{"compound": "TiZrO4", "space_group": "Cmmm", "system": "lattice parameters set to HfZrO4 values", "method": "GW (G₀W₀@PBE)", "calculated smallest direct gap [eV]": 3.349, "observed": "unstrained TiZrO4 (alloy, Pbcn): band gap 3.65 eV (diffuse reflectance at room temperature)"}
{"compound": "Sc3InAlN5", "space_group": "R3m", "system": "+3% biaxial strain in the (0001) plane", "method": "r2SCAN meta-GGA", "calculated smallest direct gap [eV]": 1.946}